Computed values

With r2SCAN, we obtain for AlMoNiW in F-43m, #216 a volume per atom of 14.2 Å³/atom.

In experiments on unstrained Cu (Fm-3m), the volume is 11.60 Å³/atom (diffraction). With r²SCAN+D3(BJ), we obtain for Cu (copper) (+0.5% biaxial strain in the (110) plane) a volume per atom of 11.2 Å³/atom.